DFT results

Zr₆In₃C₂As [Cm] was studied in r²SCAN, where its average distance between As and its 6 nearest neighbours equals 2.558 angstrom and its average distance between C and its 6 nearest neighbours equals 2.333 angstrom.
Within PET-MAD-S 1.6 (machine-learned potential), Ga2AlN2As [P3m1] (at 2 GPa) is found to have a cell volume per atom of 14.0 Å³ per atom.
Lu₂C₃N₆ [R-3c] was studied in PBEsol, where its cell volume per atom equals 15.1 Å³ per atom. When Lu2C3N6 (R-3c) is measured, the volume is 15.13 Å³/atom (293 K, diffraction).
MgTe [R3m] (pressurized to 1 GPa) was studied in LC-ωPBE, where its calculated lowest direct bandgap equals 7.983 eV. In the lab, MgTe (F-43m) at ambient pressure shows a band gap of 3.67 eV (2 K).